When chalcopyrite AgAlS2 is calculated with PBEsol, the lowest Γ-point phonon frequency excluding acoustic modes (imaginary reported as negative) is 34.82 cm^-1.

When orthorhombic SnHgSTe (space group Pmm2) is calculated with PET-OMAD-S (machine-learned potential), the K0 is 32 GPa.

When Heusler MnCo2Sb (space group Fm-3m) is calculated with PBE, the magnetic moment per atom is 1.48 Bohr magnetons per atom.

We ran PBE+U on Ca2NiIn2O6 (space group I4/mmm) and found that its cell length a is 3.700 Å and its cell parameter along the c axis is 21.71 Å.

When rhombohedral La2RuAlO6 (space group R-3) is calculated with PBE, the calculated density is 7.000 g/cm³, the nearest-neighbor distance averaged over all atoms is 2.031 Å, the cell length a is 5.593 Å, the cell parameter along the c axis is 13.19 Å and the mean distance between the aluminum site and the 6 closest atoms is 1.915 Å.

When tetragonal GdTlMo2O8 (space group P4/nnc) is calculated with PBE+U, the E_form is -2.41 eV per atom.

When rhombohedral LiCuTa2O6 (space group R32) is calculated with PBEsol, the E_form is -2.43 eV per atom.

When ScHfRu2 (space group P4/mmm) is calculated with PET-MAD-S 1.6 (machine-learned potential), the cell volume per atom is 16.7 Å³ per atom.

We ran LDA on fcc Ni and found that its electronic density of states near the Fermi level (within about 0.2 eV) is 1.776 states/eV per atom, its mean Fermi velocity ⟨vF⟩ is 2.698 10⁵ m/s, its spin polarization near the Fermi level is -79.51 % and its max. atomic spin moment ms is 0.638 μB. As measured, it has an ordered moment of 0.6 μB (fcc, for Ni, 0 K, neutron diffraction).

We ran PBE on orthorhombic Pd2Au (space group Immm) and found that its cell volume per atom is 16.2 Å³ per atom.

We ran PBEsol on hexagonal WN (space group P63/mmc) and found that its electronic density of states near the Fermi level (within about 0.2 eV) is 0.320 states/eV per atom.

We ran TPSS on orthorhombic HfNbTi2O8 (space group Cmmm) and found that its calculated energy band gap is 0.00 eV.

When monoclinic GaAl5PAs5 (space group Cm) is calculated with r²SCAN, the mean distance between the gallium site and the 4 closest atoms is 2.450 Å.

We ran rigid-ion Morse (force field) on tetragonal Zr3TiO8 (space group I-42m) ((001) in-plane biaxial strain of +2%) and found that its total energy per atom referenced to zero strain is 16.57 meV atom⁻¹ and its mean biaxial stress (tension positive) is 11.40 GPa.

We ran PET-OMat-S (machine-learned potential) on orthorhombic TiVGe4 (space group F222) (remark: without LO-TO splitting) and found that its maximum zone-center phonon frequency (no LO-TO splitting) is 319 cm^-1.

We ran SCAN on monoclinic In4Al2B2Sb3As5 (space group Pm) (remark: doubtful: it includes the strain energy of another functional's geometry) and found that its E_form is -0.05 eV per atom.

We ran PBEsol on orthorhombic Hf2SnO6 (space group Immm) and found that its calculated minimum direct energy gap is 1.993 eV.

When orthorhombic LiInOTe (space group Pmm2) ((001) in-plane biaxial strain of -0.75%) is calculated with r²SCAN (remark: doubtful: it relaxed to a cell whose proportions differ from the given one's by over 8%), the electronic density of states near the Fermi level (within about 0.2 eV) is 0.192 states/eV per atom, the mean Fermi velocity ⟨vF⟩ is 4.139 10⁵ m/s, the total energy per atom referenced to zero strain is 0.248 meV atom⁻¹ and the mean biaxial stress (tension positive) is -0.264 GPa.

When rhombohedral MgZn3O4 (space group R3m) ((10-10) in-plane biaxial strain of -1.5%) is calculated with PBE, the CBM effective mass is 0.19 m_e.

We ran r²SCAN on tetragonal SrZnTaO4 (space group I4mm) (in the unit cell of SrZnRuO4) and found that its electronic density of states near the Fermi level (within about 0.2 eV) is 0.297 states/eV per atom.

We ran GW (G0W0 from PBE) on hexagonal GaP and found that its calculated minimum direct energy gap is 2.021 eV. In the lab, GaP (P63mc) shows a band gap of 2.19 eV (nanostructure, film, 10 K, photoluminescence excitation).

We ran PET-MAD-S 1.6 (machine-learned potential) on rhombohedral MgPbSe2 (space group R3m) and found that its cell volume per atom is 32.2 Å³ per atom.

We ran LDA on 1T-TiSe2 (space group P-3m1) (-3.6% biaxial strain in the (0001) plane) and found that its lowest Γ-point phonon frequency excluding acoustic modes (imaginary reported as negative) is 144.0 cm^-1.

When K2AgAlCl6 (space group Fm-3m) is calculated with LDA, the K0 is 43 GPa.

We ran PBEsol on willemite-II Si3N4 (-0.75% uniaxial deformation along [111]) and found that its calculated minimum direct energy gap is 4.066 eV. When unstrained Si3N4 (γ, spinel, Fd-3m) is measured, the band gap is 5.05 eV.

We ran rigid-ion Morse (force field) on rhombohedral ScAlO3 (space group R32) (R3 atomic arrangement with 29% mixed pairs) and found that its K0 is 239 GPa. Experiment gives ScAlO3 (Pnma) a bulk modulus of 218 GPa (isothermal equation of state from diffraction to 5.2 GPa).

We ran HSE06 on cubic MgCdCr4Se8 (space group F-43m) (ferromagnetically ordered) and found that its magnetic moment per atom is 0.86 Bohr magnetons per atom.

When Ba2InVO6 (space group P4/mmm) is calculated with PET-OMAD-S (machine-learned potential), the shear modulus (VRH average) is 78.24 GPa, the VRH-averaged elastic modulus E is 197.7 GPa, the single-crystal elastic constant C11 is 253.8 GPa, the single-crystal elastic constant C12 is 99.23 GPa, the single-crystal elastic constant C13 is 81.04 GPa and the single-crystal elastic constant C33 is 225.9 GPa.

When AlTaO4 (space group Cmc21) is calculated with CHGNet 0.3.0 (machine-learned potential) (remark: doubtful: it relaxed to a cell whose proportions differ from the given one's by over 8%), the cell volume per atom is 12.6 Å³ per atom. In the lab, AlTaO4 (C2/m) shows a volume of 11.73 Å³/atom (diffraction).

We ran PBEsol on cubic CuZr (space group Pm-3m) (+0.8% uniaxial deformation along [110]) (remark: doubtful) and found that its magnetic moment per atom is 0.09 Bohr magnetons per atom.

When orthorhombic TiSnO4 (space group Pnc2) (-0.8% uniaxial deformation along [010]) is calculated with PBE (remark: without LO-TO splitting), the maximum zone-center phonon frequency (no LO-TO splitting) is 755 cm^-1.

When a sheet of WMoS2Se2 (+1.6% biaxial strain in its plane) is calculated with Stillinger-Weber (force field), the total energy per atom referenced to zero strain is 6.430 meV atom⁻¹ and the mean in-plane 2D stress (positive = tensile) is 2.084 N/m.